compound & space group & system & theory & result & measured \\
\hline
GaAlO₃ & #161 & - & DFT-PBEsol & density 5.280 g/cm³; mean distance to the nearest neighbour 1.885 Å; lattice constant a 4.888 Å; lattice constant c 13.20 Å; mean distance from Al to its 6 nearest neighbours 1.923 Å; mean distance from Ga to its 6 nearest neighbours 2.003 Å & - \\
MoTa₂CN₂ & #6 & - & DFT-r2SCAN & lattice constant a 5.176 Å; lattice constant b 2.889 Å; lattice constant c 5.233 Å; density 12.13 g/cm³; mean distance to the nearest neighbour 2.072 Å; mean distance from Mo to its 6 nearest neighbours 2.159 Å & - \\
CuAgBr₂ & #160 & (112̄0) surface, 8.4 Å film & DFT-PBEsol & ionization energy 5.3 eV & - \\
InAl2GaAs3Sb & Cm & - & DFT-r2SCAN & energy of formation -0.4 eV/atom & - \\
AuLa & #63 & (010) surface, 17.0 Å film & DFT-r2SCAN & work function 2.7 eV & - \\
2H delafossite silver indium oxide & - & Pb(In) center, 1 in 8 & PET-MAD-S 1.6 (machine-learned potential) & substitution energy 2.4 eV & - \\
Si₂GeN₄ & #11 & (010) surface, 7.4 Å film & PBE+D3(BJ) & ionization energy 5.8 eV & - \\
lautite (CuAsS) & - & - & PET-MAD-S 1.6 (machine-learned potential) & volume 19 Å³/atom & volume 19.35 Å³/atom (298 K, diffraction) \\